Simulation summary

Formula; Symmetry; Case; Theory; Result; expt.
Ga₂Te₅; I4/m, #87; -; GW (G0W0@r²SCAN); "calculated widest gap near the Fermi level 1.733 eV; calculated gap between filled and empty levels 1.733 eV"; Ga2Te5 (I4/m): smallest direct gap = 1.36 eV (film, optical absorption corrected for scattering)
B₂Ru; Pmmn, #59; (100) slab, 18.5 Å film; r²SCAN; surface energy 2.70 J/m²; -
TiW3; Immm; (010) surface, 6.6 Å film; r²SCAN+SOC; work function 4.83 eV; -
HfPd₂Pt; P4/mmm, #123; -; rMS-RPBEl; energy of formation -1.01 eV per atom; -
Mo2W2Pd7Pt; Pmm2; -; PET-OMat-S (machine-learned potential); "transverse speed of sound in a polycrystal 2.633 km/s; elastic Debye temperature 354.2 K"; -
Fe₂MnNi₃Pd₃; R32, #155; -; HSE; net moment 1.61 μB per atom; -
scheelite-type BaO₄W; -; point defect Cu_{W}, 12.5% Cu; r²SCAN; "lattice constant a 5.630 Å; lattice constant c 12.77 Å; mean distance from the doped site to its 4 nearest neighbours 1.800 Å; change in volume per atom 0.220 %"; -
Ga₈RuZr₂; P4/mmm, #123; point defect Sn_{Ga} (site 2 of 3), 1 in 32; r²SCAN; substitution energy 0.79 eV; -
L12 Fe₃Ga; -; -; HSE; calculated band gap 0.00 eV; -
ordered Ga₃.₅Al₀.₅N₃P; Pm, #6; -; HSE; "calculated widest gap near the Fermi level 0.486 eV; calculated gap between filled and empty levels 0.486 eV"; -
Cd₂OS; I-42d, #122; point defect P_{S}, 25% P; mBJ; "net spin moment of the cell 1 μB; largest spin moment on one atom 0.341 μB"; -
wurtzite-derived BeN₂Si; -; point defect Na_{Si}, 1 in 8; GGA-PBEsol; "net spin moment of the cell 3 μB; largest spin moment on one atom 0.438 μB"; -